EAM (force field) run on fcc nickel finished: energy relative to the bcc structure = -48.17 meV/atom
PET-OMAD-S+D3(BJ) (machine-learned potential) run on HfSi5C6 [P3m1] (remark: without LO-TO splitting) finished: top optical phonon = 901 cm-1
PBE0@PBE run on HfZrGe2O8 [I-4m2], biaxially strained by -3% in the (001) plane finished: calculated band gap = 6.96 eV
revTPSS run on Ba2TiNbO6 [P4/mmm] finished: density of states within about 0.2 eV of the Fermi level = 0.202 states/eV per atom
PET-MAD-S 1.6 (machine-learned potential) run on Hg2AsF [R3m] (remark: without LO-TO splitting) finished: top optical phonon = 213 cm-1
SevenNet-0 (machine-learned potential) run on Pd2GeSi [Pmc21] finished: lowest optical phonon at the zone centre (negative if imaginary) = 52.70 cm⁻¹
DFT-LDA run on SnO (tin(II) oxide), isolated sheet, uniaxially strained in-plane by +2.25%, normal to a shortest lattice vector finished: calculated band gap = 2.84 eV
DFT-LDA run on Au (gold) [Fm-3m], under 7.5 GPa pressure finished: volume = 16.0 Å³/atom; vs expt.: Au (Fm-3m) at ambient pressure: volume 16.88 Å³/atom (293 K, diffraction)
PBE+U run on Cs2RbFeO3 [P2_13] finished: largest spin moment on one atom = 4.080 μB
GGA-PBE run on ordered Sc0.5Al0.5N [P3m1] finished: volume = 12.6 Å³/atom
GGA-PBE run on YSc2N3 [P-3m1], biaxially strained by -0.8% in the (0001) plane finished: volume = 12.4 Å³/atom
SevenNet-l3i5 (machine-learned potential) run on NiFe [P-6m2], -1.6% uniaxial deformation along [1-100] finished: volume = 11.2 Å³/atom; vs expt.: unstrained NiFe (P4/mmm): volume 11.49 Å³/atom (diffraction)